We ran GGA-PBEsol on TiGeO$_{4}$ in Cmmm (at 5 GPa) and found that its shear modulus (Hill average) is 120.1 GPa and its Young's modulus (Hill average) is 310.9 GPa. We ran RPBE on BiTlSe$_{2}$ in R$\bar{3}$m and found that its lowest optical phonon at the zone centre (negative if imaginary) is 36.36 cm⁻¹. We ran revPBE on KHgSb in P63/mmc and found that its volume is 38.2 Å³/atom. When NbW2ReSe8 in Pmm2 is calculated with GFN1-xTB (tight binding) (remark: doubtful: it relaxed to a cell whose proportions differ from the given one's by over 8%), the mean electron effective mass is 1.51 m_e. When Li$_{2}$TaNbSe$_{6}$ in R3 is calculated with SevenNet-0 (machine-learned potential), the volume is 23.0 Å³/atom. When TiS$_{2}$ in P$\bar{3}$m1 is calculated with GGA-PBE, the mean Fermi velocity is 3.357 10⁵ m/s. We ran GGA-PBEsol on PbZrO$_{3}$ in Amm2 (at 1.5 GPa) and found that its volume is 14.3 Å³/atom. In the lab, PbZrO3 (Amm2) at ambient pressure shows a volume of 14.36 Å³/atom (diffraction). When a nanosheet of Bi$_{4}$Se$_{3}$S$_{3}$ is calculated with HSE06@PBE (remark: doubtful), the ionization energy is 5.04 eV. When Pt3TeSSe4 in Cm (at 1 GPa) is calculated with rev-vdW-DF2, the volume is 20.8 Å³/atom. We ran GW (G0W0 from PBEsol) on GeO2 in I41/amd and found that its calculated band gap is 4.06 eV. As measured, GeO2 (rutile, P42/mnm) has a band gap of 4.68 eV (10 K, optical absorption). When TaWGe$_{2}$Si$_{2}$ in Amm2 is calculated with r²SCAN, the volume is 14.7 Å³/atom. When RuCoPtAg in Pmmm is calculated with GGA-PBEsol, the net magnetic moment is 0.85 μB/atom. When KSrZrNbO6 in F-43m is calculated with SevenNet-l3i5 (machine-learned potential), the lowest optical phonon at the zone centre (negative if imaginary) is -103.0 cm⁻¹. When InGa2Al3As6 in Cm (-0.5% biaxial strain in the (001) plane) is calculated with HSE06@PBE, the calculated smallest direct gap is 1.399 eV. We ran vdW-DF-cx on Pb$_{2}$GeSi in C2/m (on the lattice of Sn2GeSi) and found that its density of states within about 0.2 eV of the Fermi level is 0.206 states/eV per atom. When ZrMoSe3Te in P3m1 (-1.6% biaxial strain in the (0001) plane) is calculated with optB88-vdW, the calculated band gap is 0.00 eV. We ran r²SCAN on La$_{2}$ScTiO$_{6}$ in Fm$\bar{3}$m (on the lattice of La2ScAlO6) and found that its mean distance to the nearest neighbour is 2.093 Å and its mean distance from the Ti site to its 6 nearest neighbours is 1.915 Å. When LaYHf$_{2}$O$_{7}$ in Imma (-1% biaxial strain in the (100) plane) is calculated with SevenNet-l3i5 (machine-learned potential), the energy relative to the unstrained cell is 2.792 meV/atom and the mean in-plane stress, positive in tension is -3.243 GPa. When B$_{2}$S$_{2}$Te in I4$_{1}$md is calculated with GGA-PBE, the lattice constant a is 6.256 Å, the lattice constant c is 8.736 Å, the density is 4.144 g/cm³, the mean distance to the nearest neighbour is 2.009 Å, the shortest distance from Te to its first shell of neighbours is 2.264 Å and the longest distance from Te to its first shell of neighbours is 2.264 Å. We ran GW (G0W0 from PBE) on Al$_{2}$GaP$_{2}$As in P3m1 (+3% biaxial strain in the (10-10) plane, other dimensions held) and found that its calculated smallest direct gap is 1.528 eV. When GaAlNSb in Pmm2 is calculated with LAK, the density of states within about 0.2 eV of the Fermi level is 0.259 states/eV per atom and the mean Fermi velocity is 8.201 10⁵ m/s. When Ca3PbF8 in P4/mmm (+1.8% shear strain between [110] and [001]) is calculated with PET-MAD-S 1.6 (machine-learned potential), the energy relative to the unstrained cell is 0.463 meV/atom and the shear stress is 0.558 GPa. When half-Heusler ZrCoBi is calculated with GGA-PBE, the mean electron effective mass is 1.68 m_e. When Ba$_{2}$CaNb$_{3}$O$_{9}$ in Cmmm (+1% uniaxial strain along [100]) is calculated with GGA-PBEsol, the volume is 13.3 Å³/atom.